* Nb3W2Mo4 (P-3m1, no. 164): r²SCAN second-largest principal plasma energy ħω_p as a fraction of the largest 1, flat-surface solar absorptance 33 %, daylight transmittance at a film thickness of 10 nm 17 %, plasmonic FOM (−Re ε/Im ε) at 633 nm 0.13, R at 633 nm 61 %, variation of reflectance R with polarisation at 633 nm 1 points
* MgSiAsP (Cc): r²SCAN mass per unit volume 2.98 g/cc, formation energy ΔEcp relative to the most competing phases 2 meV atom⁻¹, cohesive energy Ec 3.63 eV per atom
* Zr5GeSb3 (P63/mcm): r2SCAN, from the Fermi surface mean plasma frequency 2.74 eV
* Cs2TiGe3O9 (P63/m, no. 176): r2SCAN+rVV10 mass per unit volume 4.85 g/cc, formation energy ΔEcp relative to the most competing phases -22 meV atom⁻¹, cohesive energy Ec 5.23 eV per atom
* Y3Rh4Hg (R-3m, no. 166), gap: HSE06: PBEsol, with independent particles absorber thickness for OD = 3 at λ = 193 nm 49 nm, 193 nm refractive index (RI) of the film 1.49, extinction coefficient κ of the film at a wavelength of 193 nm 2.22
* Rh2O3(II)-type Ga2O3, temperature: 300, grain: 20, mass of: Ga, mass: 102.9: Boltzmann equation in r2SCAN, with Ga's mass set to 102.9 directionally averaged κL at 300 K from the r2SCAN phonon BTE with one element's mass altered 8.90 W/m·K, maximum directional κL at 300 K from the r2SCAN phonon Boltzmann transport equation with one element's mass modified 9.53 W/m·K, κ_lat along the lowest-conductivity axis (T = 300 K, BTE, r²SCAN, mass of one atomic species changed) 8.42 W/m·K, κL,max/κL,min at 300 K (r²SCAN, BTE, mass of one element modified) 1.13, direction-averaged κL at 300 K without isotope scattering (r2SCAN phonon BTE, modified atomic mass for one element) 9.00 W/m·K, mean phonon Γ/ω at 300 K (r2SCAN BTE, atomic mass of one species altered) 2.20 %
* Nd3Cu4Sn4 (Immm): r2SCAN+rVV10 enthalpy of formation -0.60 eV per atom
* In2GeS4 (C2/m): TASK excess of the minimum direct energy gap over Eg (DFT, TASK functional) 0.55 eV
* sillenite-type Bi12TiO20: r2SCANh computed minimum vertical gap between the valence and conduction bands 3.98 eV, computed band gap in the presence of spin-orbit coupling 3.26 eV, mass per unit volume 9.01 g/cc, formation energy ΔEcp relative to the most competing phases -7 meV atom⁻¹; vs measured: optical gap = 2.9 eV (sillenite, approximate absorption edge), density = 9.1 g/cm³ (sillenite, single crystal, pycnometry)
* Ag2FeI4 (I-42m, no. 121): r²SCAN largest atom-resolved magnetic moment 3.45 μ_B, magnetisation μ0M 0.00 T, min(E_non-FM) − EFM -3 meV per magnetic atom
* (011)-oriented Pd4InGe surface (Pmc21, no. 26): r²SCAN surface formation energy 1.32 J/m2
* Zn2AlO2N (Cmc21, no. 36): r²SCAN mass per unit volume 5.00 g/cc, formation energy ΔEcp relative to the most competing phases 10 meV atom⁻¹, cohesive energy Ec 4.53 eV per atom
* CaZnFe2Ti4O12 (Immm, no. 71): r2SCAN+U bulk modulus B 218 GPa
* (010)-oriented Sc2SiO5 surface (P-1, no. 2): r²SCAN surface formation energy 1.05 J/m2
* (01-18)-oriented Fe7Co surface (R-3m, no. 166): r²SCAN surface formation energy 2.58 J/m2
* Hf4ON (P21/c, no. 14): r²SCAN computed band gap 0.00 eV
* Zr2AlN MAX phase: Meep, on r2SCAN wire-grid polarizer extinction ratio at 248 nm 29.2 dB, wire-grid polarizer transmittance at 248 nm 44 %
* Ag4HfTe4 (I-42m, no. 121): TASK excess of the minimum direct energy gap over Eg (DFT, TASK functional) 0.27 eV
* benitoite-type BaTiSi3O9: r²SCAN cell volume per atom 13.4 Å³/atom; vs measured: volume = 13.31 Å³/atom (diffraction)
* Ag2MgSiSe4 (Pc, no. 7): r²SCAN mass per unit volume 4.82 g/cc, formation energy ΔEcp relative to the most competing phases 14 meV atom⁻¹, cohesive energy Ec 3.41 eV per atom
* CdZn2Se3 (Cc, no. 9): Boltzmann equation in r2SCAN+rVV10 relative coherence contribution to the lattice thermal conductivity at 300 K (BTE, r2SCAN) 2.71 %, max-to-min anisotropy ratio of the phonon thermal conductivity at 300 K from r²SCAN BTE calculations 1.14, minimum over directions of the lattice thermal conductivity κl at 300 K from r2SCAN Boltzmann transport 5.48 W/m·K, average phonon linewidth-to-frequency ratio at 300 K from the Boltzmann transport equation with r2SCAN 1.65 %, r²SCAN+rVV10 κl,avg at T = 300 K 5.82 W/m·K
* (111)-oriented RuIr3 surface (I4/mmm, no. 139): r²SCAN work function φ 5.02 eV
* (100)-oriented cubic RhSi surface (P213, no. 198): PBEsol surface formation energy 1.70 J/m2
* Li2MgHfS4 (I-4m2): strained cells' stresses (r2SCAN+rVV10) P-wave modulus M as provided to AMSET 136 GPa